Calculated properties

DFT (PBE) predicts that a freestanding sheet of PdS2Se3Ta2Te has an average DOS within approximately ±0.4 eV of the Fermi level of 0.167 states/eV per atom and a mixing enthalpy ΔH_mix with respect to PdTa2S3Se3 and PdTa2Te3Se3 in the same 2D structure of -3.256 meV/atom.
DFT (PBEsol) predicts that a (100)-oriented film of NbV (roughly 8 angstroms thick) (remark: doubtful) has an average DOS within approximately ±0.2 eV of the Fermi level of 1.248 states/eV per atom.
DFT (LDA) predicts that a neutral Zn monovacancy (V_Zn) (site 4 of 4) in ordered Mg0.25Cd0.25Zn0.5O [No. 156] (48-atom host supercell) (remark: doubtful: the moment doesn't fit the electron count, so bands are partly filled on this k-mesh) has a net spin magnetisation per cell of 1.528 μ_B and a largest local magnetic moment (spin contribution) of 0.280 μ_B.
PBE0@PBE gives SiGe [Cmc21] a calculated VBM–CBM gap of 1.52 eV. Experiment gives Si0.5Ge0.5 (alloy, amorphous) an optical gap of 1.43 eV (film, hydrogenated a-Si,Ge:H, about 50 at.% Ge, magnetron sputtered, Tauc plot).
RPBE+D3 gives GeN4Si2(001) [No. 11] (thickness t = 13.6 Å) an electron affinity of 4.24 eV.
PET-OMAD-S (machine-learned potential) gives GePtSiTi [No. 31] a compression modulus of 146 GPa.
PBE0 gives a Br dopant on a S site (Br_S) in pyrite-type CdS2 (1/16 substitution) a calculated energy of the lowest unoccupied state relative to the highest occupied state of 1.819 eV and a largest local magnetic moment (spin contribution) of 0.456 μ_B.
DFT (PBE) predicts that AsLu2O8V [No. 119] has a ΔHf of -2.59 eV/atom.
DFT (PBE) gives ordered ZnSi0.5Ge0.5As2 [No. 82] a compression modulus of 64 GPa.
DFT (PBEsol) predicts that FePtNi6 [P4/mmm] has an average DOS within approximately ±0.4 eV of the Fermi level of 1.161 states/eV per atom, a degree of spin polarisation around EF of -53.04 % and a largest local magnetic moment (spin contribution) of 2.833 μ_B.
DFT (LDA) predicts that a neutral Ba monovacancy (V_Ba) in C15 Laves phase BaPd2 [No. 227] (24-atom host supercell) has an average DOS within approximately ±0.4 eV of the Fermi level of 0.335 states/eV per atom.
HSEsol gives GeS [No. 160] (remark: doubtful: the gap is so narrow that the bands may be crossed or inverted) a calculated direct band gap of 0.147 eV. Measurements on GeS (Pnma) find a smallest direct gap of 1.59 eV (single crystal, 295 K, photoreflectance).
DFT (PBE) gives NNb(110) [No. 109] (thickness t = 6.2 Å) an E_surf of 2.73 J/m².
DFT (PBE) gives an Al dopant on a Ge site (Al_Ge) (site 2 of 4) in Ge2N4Si [No. 6] (1/8 substitution) (remark: doubtful: it includes the strain energy of another functional's geometry) a substitution energy E_sub of -1.53 eV.
optB88-vdW gives a freestanding sheet of ordered SnS0.5Se1.5 [No. 7] (1 layer thick) a calculated direct band gap of 1.038 eV.
PET-MAD-S 1.6 (machine-learned potential) gives GeSi5W3(010) [No. 44] (thickness t = 9.8 Å) an E_surf of 2.97 J/m².
HSE06@PBE predicts that the (11-20) surface of α-LiGaO2 [R-3m] (7.2 Å film) has a calculated direct band gap of 4.256 eV. When bulk LiGaO2 (orthorhombic, Pna21) is measured, the band gap is 5.6 eV.
DFT (PBEsol) predicts that a neutral Se monovacancy (V_Se) in a sheet of SSeZr (36-atom host supercell) has a WF of 5.07 eV.
DFT (PBEsol) gives GeHfO8TiZr [No. 82] a conduction-band effective mass of 2.37 m₀.
DFT (PBE) predicts that Au substituting for Zn in ScZnInO4 [R3m] (1 in 4) has a net spin magnetisation per cell of 1 μ_B and a largest local magnetic moment (spin contribution) of 0.396 μ_B.
r2SCAN+rVV10 predicts that a neutral Ge vacancy in GeSiO4 [Cmmm] (24-atom cell) has a net spin magnetisation per cell of 3.979 μ_B and a largest local magnetic moment (spin contribution) of 0.584 μ_B.
DFT (PBEsol) predicts that C2SiTi(10-10) [No. 186] (thickness t = 11.2 Å) has an average nearest-neighbor distance ⟨dNN⟩ of 1.898 Å, a film thickness measured between the outermost atomic centers of 10.44 Å and a minimum interatomic distance of 1.785 Å.
DFT (LDA) predicts that CNZr3(0001) [No. 148] (thickness t = 21.1 Å) has an average DOS within approximately ±0.2 eV of the Fermi level of 0.702 states/eV per atom.
DFT (PBE) predicts that a Ta dopant on a Sn site (Ta_Sn) in Ge3Si2Sn [No. 156] (1/4 substitution) has a substitution energy E_sub of 2.19 eV.
WC predicts that a Sn dopant on an Al site (Sn_Al) (next to 8 Al and 4 Cu) in Al5Cu2 [No. 2] (1/25 substitution) has an average DOS within approximately ±0.4 eV of the Fermi level of 0.325 states/eV per atom.
r2SCAN+D3(BJ) predicts that Bi substituting for Te (site 3 of 3) in Ga4Te3Se [P-3m1] (1 in 18) has a cell parameter a of 4.008 Å, a unit cell dimension c of 33.12 Å, an average distance from the impurity site to the 3 nearest atoms of 2.672 Å and an atomic volume change ΔΩ/Ω0 of -0.515 %.
HSEsol gives Ge2Se3Sn(010) [No. 8] (thickness t = 6.0 Å) an ionisation energy of 4.92 eV.
DFT (PBE) gives MgCdSe2 [P3m1] an atomic volume of 28.2 Å³ per atom.
PBE+D3(BJ) gives CuO [No. 131] an average DOS within approximately ±0.2 eV of the Fermi level of 0.547 states/eV per atom and an average Fermi velocity of 3.008 10⁵ m/s.
DFT (r2SCAN) gives Cd substituting for Zn (10-fold site) in Lu2Zn17 [R-3m] (1 in 34) (remark: doubtful: it includes the strain energy of another functional's geometry) a substitution energy E_sub of 0.81 eV.
PET-OMat-S (machine-learned potential) gives a neutral Li monovacancy (V_Li) in AlLiO6Sn2 [No. 146] (40-atom cell, μi = μi(pure element)) a defect formation energy of 4.76 eV.
DFT (r2SCAN) predicts that a P dopant on a Ge site (P_Ge) (site 1 of 3) in ordered Sn0.5Ge0.5 [No. 156] (1/12 substitution) has a cell parameter a of 4.349 Å, a unit cell dimension c of 10.65 Å, an average distance from the impurity site to the 4 nearest atoms of 2.645 Å and an atomic volume change ΔΩ/Ω0 of 0.199 %.